DFT results

We ran HSEsol on monoclinic VScO4 (P2/c) (at 3 GPa) and found that its theoretical Eg (direct) is 3.541 eV. As measured, VScO4 (I41/amd) at ambient pressure has an optical gap of 3.49 eV (77 K, lowest band of the luminescence excitation spectrum).